Calculations on zinc-blende InP with DFT (PBEsol) (remark: without LO-TO splitting) yield a top optical phonon of 299 cm-1. In the lab, it shows a highest zone-centre phonon of 302 cm⁻¹ (zinc blende, confocal micro-Raman).

Calculations on InAlPSb [Pmm2] (+2% biaxial strain in the (001) plane) with DFT (PBE) (remark: without LO-TO splitting) yield a top optical phonon of 334 cm-1.

With PBEsol+D3(BJ), we obtain for beta-Li3N [P63/mmc] (remark: without LO-TO splitting) a top optical phonon of 656 cm-1.

Calculations on tetragonal Hg₄SSeTe₂ [P4̄2m] with DFT (PBEsol) (remark: without LO-TO splitting) yield a top optical phonon of 225 cm-1.

With PBE+D3(BJ), we obtain for PtPb2 [P-3m1] (remark: without LO-TO splitting) a top optical phonon of 116 cm-1.

Calculations on Mo4Se5Te3 [Pm] (-1% biaxial strain in the (001) plane) with PBE+D3(BJ) (remark: without LO-TO splitting) yield a top optical phonon of 333 cm-1.

With DFT (LDA), we obtain for antifluorite Mg₂Sn [Fm3̄m] (P = 0.5 GPa) (remark: without LO-TO splitting) a top optical phonon of 225 cm-1. In the lab, Mg2Sn (antifluorite, Fm-3m) at ambient pressure shows a highest zone-centre phonon of 221 cm⁻¹ (ceramic, 300 K, Raman spectroscopy).

With PET-MAD-S 1.6 (machine-learned potential), we obtain for B2 MgAg [Pm-3m] (remark: without LO-TO splitting) a top optical phonon of 206 cm-1.

With DFT (r2SCAN), we obtain for orthorhombic In₃Ga₂AlSb₆ [C222] (remark: without LO-TO splitting) a top optical phonon of 300 cm-1.

Calculations on cubic YCd [Pm3̄m] (using the TmCd cell parameters) with MACE-MPA-0 (machine-learned potential) (remark: without LO-TO splitting) yield a top optical phonon of 124 cm-1.

With DFT (r2SCAN), we obtain for trigonal HgZn₂SeTe₂ [P3m1] (biaxial ε∥ = +4.5%, (101̄0) plane) (remark: without LO-TO splitting) a top optical phonon of 191 cm-1.

With rVV10, we obtain for Ge2Ga2Te5 [P-3m1] (remark: without LO-TO splitting) a top optical phonon of 163 cm-1.

With DFT (PBEsol), we obtain for cubic Ca₃AsBr₃ [Pm3̄m] (remark: without LO-TO splitting) a top optical phonon of 199 cm-1.

With SevenNet-l3i5 (machine-learned potential), we obtain for orthorhombic InAlN₂ [Pmn2₁] (remark: without LO-TO splitting) a top optical phonon of 692 cm-1.

Calculations on CsCl-type ScAg with CHGNet 0.3.0 (machine-learned potential) (remark: without LO-TO splitting) yield a top optical phonon of 103 cm-1.

Calculations on trigonal PbZnSe₂ [P3m1] with PET-MAD-S 1.6 (machine-learned potential) (remark: without LO-TO splitting) yield a top optical phonon of 209 cm-1.

Calculations on tetragonal Sr₂NbSnO₆ [P4/mmm] with SevenNet-l3i5 (machine-learned potential) (remark: without LO-TO splitting) yield a top optical phonon of 632 cm-1.

With SevenNet-0 (machine-learned potential), we obtain for A-type Gd₂O₃ ([11̄00] axis strained by -4.5%, remaining dimensions unchanged) (remark: without LO-TO splitting) a top optical phonon of 483 cm-1. Experiment gives unstrained Gd2O3 (Ia-3) a highest zone-centre phonon of 569 cm⁻¹ (powder, Raman).

With DFT (PBEsol), we obtain for trigonal PbHgSeTe [P3m1] (remark: without LO-TO splitting) a top optical phonon of 145 cm-1.

With PET-OMAD-S (machine-learned potential), we obtain for GaInAsBi [R3m] (remark: without LO-TO splitting) a top optical phonon of 228 cm-1.

Calculations on hexagonal TiNiTl [P6̄2m] with SevenNet-0 (machine-learned potential) (remark: doubtful: it relaxed to a cell whose proportions differ from the given one's by over 8%; without LO-TO splitting) yield a top optical phonon of 210 cm-1.

With MACE-MPA-0 (machine-learned potential), we obtain for hcp Ni [P63/mmc] (remark: without LO-TO splitting) a top optical phonon of 284 cm-1.

With PET-OMAD-S (machine-learned potential), we obtain for Ti [P6/mmm] (+0.5% uniaxial strain along [11-20]) (remark: without LO-TO splitting) a top optical phonon of 205 cm-1.

Calculations on hexagonal Ti₂NBr [P6̄m2] with DFT (PBE) (remark: without LO-TO splitting) yield a top optical phonon of 392 cm-1.

Calculations on tetragonal Ca₂LaGeP [P4mm] with SevenNet-0 (machine-learned potential) (remark: doubtful: it relaxed to a cell whose proportions differ from the given one's by over 8%; without LO-TO splitting) yield a top optical phonon of 258 cm-1.

With DFT (PBE), we obtain for a sheet of PbF2 (remark: without LO-TO splitting) a top optical phonon of 233 cm-1.

Calculations on 4H-Ge [P63/mmc] (+0.75% biaxial strain in the (0001) plane) with CHGNet 0.3.0 (machine-learned potential) (remark: without LO-TO splitting) yield a top optical phonon of 185 cm-1. When unstrained Ge (diamond cubic, Fd-3m) is measured, the highest zone-centre phonon is 300.5 cm⁻¹ (300 K, micro-Raman spectroscopy).

With optB88-vdW, we obtain for an atomically thin sheet of SnPtSe₄ (ε_biax = +2% in plane) (remark: without LO-TO splitting) a top optical phonon of 220 cm-1.

Calculations on NaBiSSe [R3m] with PET-OMAD-S+D3(BJ) (machine-learned potential) (remark: without LO-TO splitting) yield a top optical phonon of 228 cm-1.

Calculations on Ba2TiMoO6 [Fm-3m] with PET-OMat-S (machine-learned potential) (remark: without LO-TO splitting) yield a top optical phonon of 722 cm-1.

With DFT (PBE), we obtain for cubic RuSi₂ [Fm3̄m] (using the NiSi₂ cell parameters) (remark: without LO-TO splitting) a top optical phonon of 346 cm-1.

Calculations on CsCl-type FeAl (under uniaxial strain of -2% in the [001] direction) with MACE-MPA-0 (machine-learned potential) (remark: without LO-TO splitting) yield a top optical phonon of 303 cm-1.